WC run on MgZnS2 [Pmn21] (remark: doubtful: it includes the strain energy of another functional's geometry) finished: E_f = -1.12 eV/atom
HSE run on Pt5Cu2Ga intermetallic [No. 55] (remark: doubtful: it includes the strain energy of another functional's geometry) finished: E_f = -0.39 eV/atom
r²SCAN run on LiCuAg2ZrSe4 [P-42m] finished: E_f = -0.83 eV/atom
PET-OMAD-S (machine-learned potential) run on AuSn [Pnma] finished: E_f = -0.18 eV/atom [measured: AuSn (P63/mmc): formation enthalpy = -30.5 kJ/mol, or -0.158 eV per atom (at 273 K, by metal solution calorimetry)]